Simulation summary

Compound, Space group, System, Theory, Remark, Result, lab value
Heusler AlCo2Nb, -, -, DFT-PBEsol, -, density of states within about 0.2 eV of the Fermi energy 0.391 states/eV per atom; Fermi velocity averaged over the Fermi surface 2.923 10⁵ m/s; degree of spin polarisation around EF 40.05 %; maximum local spin moment 1.030 μB, ordered moment = 0.67 μB (for Co)
Al4CuRu2, I4/mmm, -, DFT-HSE06, -, mean atomic volume 14 Å3/atom, -
CeIn3Sc2, P4/mmm, -, DFT-HSE06, -, density of states within about 0.2 eV of the Fermi energy 0.833 states/eV per atom, -
AgAuPd6, P4/mmm, on the lattice of Pd6AuCu, WC, doubtful, density of states within about 0.2 eV of the Fermi energy 1.025 states/eV per atom, -